crystal & symmetry & case & expt. & method & remark & result \\
\hline
lithium chromate & Cmcm, no. 63 & - & Li2CrO4 (R-3): formation enthalpy = -1389 kJ/mol (298.15 K, National Bureau of Standards evaluation of thermochemical measurements) & DFT-PBEsol & - & ΔEf -2.05 eV/atom \\
RuZnSrO₄ & I4mm, no. 107 & - & - & revPBE & - & computed bandgap 0.00 eV \\
InLaSeTe & R3m, no. 160 & - & - & revTPSS & doubtful: it includes the strain energy of another functional's geometry & ΔEf -1.19 eV/atom \\
BiHfLaKO₆ & F4̄3m, no. 216 & - & - & MACE-MPA-0 (machine-learned potential) & - & ΔEf -2.49 eV/atom \\
Al & Fm-3m & - & bulk modulus = 72 GPa (298 K) & PET-OMAD-S (machine-learned potential) & - & K0 82 GPa \\
MoWSe₄ & P6̄m2, no. 187 & - & - & r²SCAN+rVV10 & - & average volume per atom 20.7 Å³/atom \\
SnZrBa₂O₆ & P4/mmm, no. 123 & -3% uniaxial strain along [001] & - & DFT-PBEsol & - & CBM effective mass 0.32 m0 \\
ZrHf₂Si₃N₈ & P1, no. 1 & +2% biaxial strain in the (010) plane & - & HSE06@PBE & - & computed bandgap 3.83 eV \\